BiLaO₄Zn in P2₁/m | r2SCAN+rVV10 | calculated Eg^dir 2.29 eV
CuO₁₂Ru₃ in R3c, (112̄3) surface | r2SCAN+U (remark: perhaps lowered by a distortion) | γ_surf 0.10 J/m2
FeNi₃ in P6₃/mmc | r2SCAN | magnetic polarization (J = μ_0M) from r2SCAN 1.41 T
Al₂CoSe₄ in Pna2₁ | r2SCAN+rVV10 | maximum local magnetic moment 2.38 Bohr magnetons | μ_0M_s 0.00 T | magnetic energy difference ΔE = E_other − EFM (lowest-energy other order) -12 meV per magnetic atom
HfZn in Pm3̄m, (221) surface | r2SCAN | γ_surf 2.08 J/m2
BaNi₂O₃ in I4₁/amd | r2SCAN+U | atomic volume 13.4 A^3/atom
BiCd₂GeNaSr in P2₁/m | r2SCAN | ΔHf -0.46 eV/atom
ordered Sb₂Se₂.₅S₀.₅ in P1̄ | r2SCAN+rVV10 | magnetic moment per atom 0.00 μB per atom
BaSiF6 in R-3m | r2SCAN | atomic volume 13.1 A^3/atom; vs measured: volume = 13.08 Å³/atom (diffraction)
Bi₂FeO₅ in P1 | r2SCAN+U+rVV10 (remark: the magnetic order is undecided) | maximum local magnetic moment 3.87 Bohr magnetons | magnetic energy difference ΔE = E_other − EFM (lowest-energy other order) -45 meV per magnetic atom
Ca₂CrSiO₇·3H₂O in R3 | r2SCAN+rVV10 | magnetic moment per atom 0.00 μB per atom
CuMg in Pm3̄m | r2SCAN | atomic volume 15.2 A^3/atom
Ag₂As₄SiZn₃ in P1̄ | r2SCAN+rVV10 | ΔHf -0.11 eV/atom
CoFeGa₂ in P4/mmm | r2SCAN | ρ_calc 8.63 g/cm3 | energy relative to competing phases 93 meV/atom | energy of cohesion 3.86 eV/atom | DOS at the Fermi level 0.23 per eV per atom
VCrGe2 in P4mm | r2SCAN | magnetic moment per atom 0.32 μB per atom
BaCr2Te4 in Pnma | r2SCAN | magnetic moment per atom 0.00 μB per atom
Cu2O(SeO4) in C2/m | r2SCAN+U | maximum local magnetic moment 0.70 Bohr magnetons | μ_0M_s 0.00 T | magnetic energy difference ΔE = E_other − EFM (lowest-energy other order) -9.7 meV per magnetic atom
FLa₃O₄ in R3̄m | r2SCAN | atomic volume 19.8 A^3/atom
Ba₂KNb₂O₉Ru in P3̄m1 | PBEsol+DMFT at 600 K | magnetic-ion character at the poorer band edge in DMFT, set to 0 if gapless or if a wide band determines the gap 0.00 %
BaGeO₆S in P2₁ | r2SCAN+rVV10 | calculated Eg^dir 3.80 eV
As₃B₂₄P in R3m | diffusion Monte Carlo on cohesion (with LDA's fixed nodes) | cohesive energy E_coh from diffusion quantum Monte Carlo 5.81 eV/atom
GeIn₂Te in I4̄2d | r2SCAN+rVV10 | ρ_calc 5.54 g/cm3 | energy relative to competing phases 6 meV/atom | energy of cohesion 3.18 eV/atom
AcBi₂Na₃Se₆ in C2/m, light: 520, lifetime: 1, gap: HSE06, bands: semilocal | a photovoltaic cell's simulation (drift-diffusion, with HSE06's gap and AMSET on r2SCAN's bands) | power conversion efficiency under 520 nm laser illumination 49.2 % | open-circuit photovoltage under laser excitation at 520 nm 1.45 V | short-circuit responsivity under a 520 nm laser 405 mA/W | fill factor under 520 nm laser illumination 84 %
Ba2MnF7 in P-1 | r2SCAN+U | ρ_calc 4.85 g/cm3 | energy relative to competing phases 1 meV/atom